Calculated properties

Formula & Space group & System & Theory & Remark & Result & experiment \\
\hline
Si4CGe3 & Amm2, no. 38 & -0.8% uniaxial strain along [010] & PBE+D3(BJ) & - & volume 18.2 Å³ per atom & - \\
PTO & - & two-dimensional structure & r2SCAN+rVV10 & doubtful & calculated smallest direct gap 3.551 eV & - \\
ZnCd3Se4 & P3m1, no. 156 & +1.5% uniaxial strain along [11-20] & GGA-PBEsol & - & mean transverse strain -0.524 % & - \\
Ag2BaAs2 & I4/mmm, no. 139 & - & SCAN & - & density of states within about 0.2 eV of the Fermi level 0.364 states/eV per atom & - \\
lithium barium fluoride & Pm-3m, no. 221 & - & GGA-PBE & - & calculated smallest direct gap 6.667 eV & optical gap 10.08 eV (single crystal, VUV absorption edge) \\
ZnSnO2 & P3m1, no. 156 & at 12 GPa & AM05+U & - & density of states within about 0.2 eV of the Fermi level 0.174 states/eV per atom; mean Fermi velocity 4.461 10⁵ m/s & - \\
HfCaAs2 & R-3m, no. 166 & - & rev-vdW-DF2 & - & density of states within about 0.2 eV of the Fermi level 0.140 states/eV per atom; shear modulus (Hill average) 50.74 GPa; Young's modulus (Hill average) 124.2 GPa; elastic constant C11 141.5 GPa; elastic constant C12 35.70 GPa; elastic constant C13 48.64 GPa & - \\
GeBi2S2Te2 & - & two-dimensional structure, +0.5% biaxial strain in its plane & RPBE & doubtful & electron affinity 5.09 eV & - \\
AlGa2InAs4 & Cm, no. 8 & - & PET-OMat-S (machine-learned potential) & - & energy of formation -0.32 eV per atom & - \\
germanium monosulfide & - & two-dimensional structure, +2.4% biaxial strain in its plane & GLLB-SC & - & calculated band gap 3.15 eV & - \\
Mo6TaTi & P4/mmm, no. 123 & at 3 GPa & EAM (force field) & - & volume 15.8 Å³ per atom & - \\
MoW & Cmmm, no. 65 & +1.5% biaxial strain in the (010) plane, other dimensions held & PET-OMAD-S (machine-learned potential) & without LO-TO splitting & top optical phonon 222 cm⁻¹ & - \\
W3Ta2Ge2Si8 & Fmm2, no. 42 & - & r²SCAN & - & volume 14.1 Å³ per atom & - \\
Ga2Al2As3Sb & Pm & - & DFT-LDA & - & calculated smallest direct gap 0.685 eV & - \\
MoLiCsSe4 & F-43m, no. 216 & - & LDA+U & doubtful & hole mass (harmonic mean over directions) 0.822 m_e & - \\
HfNbC2 & P4/mmm & -1.6% biaxial strain in the (100) plane & GGA-PBE & - & lattice constant c 4.480 Å; density 10.59 g/cm³; mean distance to the nearest neighbour 2.240 Å; shortest distance from C to its first shell of neighbours 2.240 Å; longest distance from C to its first shell of neighbours 2.274 Å; strain normal to the (100) plane 0.940 % & - \\
BiCuSr2O6 & Fm-3m, no. 225 & - & SCAN & doubtful: it includes the strain energy of another functional's geometry & energy of formation -1.77 eV per atom & - \\
Zn3MgO4 & Cm, no. 8 & - & HSE06@PBE & - & calculated smallest direct gap 3.119 eV & Mg0.25Zn0.75O (alloy, wurtzite, P63mc): band gap 3.8 eV (film, 300 K, optical absorption) \\
antimony(III) telluride & - & two-dimensional structure, +3% biaxial strain in its plane & GGA-PBE & - & ionization potential 5.29 eV & - \\
w-boron nitride & - & - & GGA-PBE & - & lattice constant a 2.555 Å; lattice constant c 4.225 Å; density 3.452 g/cm³; mean distance to the nearest neighbour 1.567 Å; shortest distance from N to its first shell of neighbours 1.567 Å; longest distance from N to its first shell of neighbours 1.583 Å & a = 2.55, c = 4.213 Å (w-BN, 298 K, X-ray structural analysis), density 3.49 g/cm³ (wurtzite, calculated from X-ray data) \\
Cu3K3As2 & R-3m, no. 166 & - & DFT-LDA & - & volume 22.4 Å³ per atom & - \\
AlB3N3As & Pmm2, no. 25 & - & PBE+D3(BJ) & - & density 2.087 g/cm³; mean distance to the nearest neighbour 1.512 Å; lattice constant a 2.593 Å; lattice constant b 6.831 Å; lattice constant c 7.920 Å; mean distance from the As site to its first shell of neighbours 2.105 Å & - \\
wurtzite magnesium telluride & P6_3mc, no. 186 & -3% biaxial strain in the (0001) plane & GGA-PBE & - & calculated smallest direct gap 2.359 eV & unstrained MgTe (β, wurtzite, P63mc): band gap 3.49 eV (direct) \\
ZrHf3O8 & Amm2, no. 38 & +1.6% uniaxial strain along [100], other dimensions held & optB88-vdW & doubtful & hole mass (harmonic mean over directions) 1.485 m_e & - \\